When orthorhombic LaMnCuP₂ (F222) is calculated with MACE-MPA-0 (machine-learned potential), the arithmetic mean of the Voigt and Reuss shear moduli is 41.61 GPa, the E_Hill is 106.6 GPa, the Voigt-Reuss-Hill Poisson ratio ν_VRH is 0.281, the longitudinal sound speed in the polycrystalline material is 4.630 km s⁻¹, the aggregate shear-wave velocity V_S is 2.557 km s⁻¹ and the θ_D from the mean sound velocity is 332.1 K.
We ran rVV10 on C6H8Al2O4 (P-1) (at 3 GPa) and found that its volume per atom is 8.8 Å³/atom.
We ran r²SCAN on orthorhombic HfCoNiSi₂ (Cccm) (under biaxial strain of +2.4% in the (001) plane) (remark: doubtful) and found that its strain energy is 18.21 meV atom⁻¹.
We ran HSE06 on orthorhombic Sc₂Cu₄SiGeC₂ (Amm2) and found that its calculated bandgap energy is 0.00 eV.
We ran HSE06 on monoclinic NiVO₄ (P2/c) (uniaxial [010] strain of -2.25%, laterally clamped) and found that its largest local spin magnetic moment μ_spin is 0.901 μ_B.
When orthorhombic Zr₃HfO₈ (Pmm2) (shear strain of +3% between the [100] and [010] directions) is calculated with PBEsol, the calculated bandgap energy is 4.01 eV.
When CaF2-type platinum dialuminide is calculated with MACE-MPA-0 (machine-learned potential), the ΔH_f is -0.90 eV/atom. Experiment gives it a formation enthalpy of -252 kJ/mol (quoted from the de Boer and Pretorius compilations).
We ran r²SCAN on trigonal CaMgZn₂Al₂ (P-3m1) and found that its calculated bandgap energy is 0.00 eV.